DFT results

Formula, Symmetry, Case, Method, Result, measured
In1 Sb1 Te3, -, "As dopant on a Te site (AsTe) (next to 3 In and 3 Sb) in a sheet, on 1 of 12 sublattice sites", DFT-PBE, work function 5.03 eV, -
monoclinic Ge2 N4 Sn1(010) slab, "P2_1/m, #11", d_slab = 8.1 Å, PBE0@PBE, theoretical smallest direct gap 1.823 eV, -
orthorhombic ZnGeN2, Pna21, "(100) surface, 8.3 Å film", HSE06@PBE, theoretical band gap 2.20 eV, "bulk ZnGeN2 (Pna21): band gap = 3.2 eV (powder, diffuse reflectance at room temperature)"
orthorhombic Mg1 O5 Sn2(001) slab, "Cmcm, #63", d_slab = 15.3 Å, HSE06@PBE, electron affinity 5.22 eV, -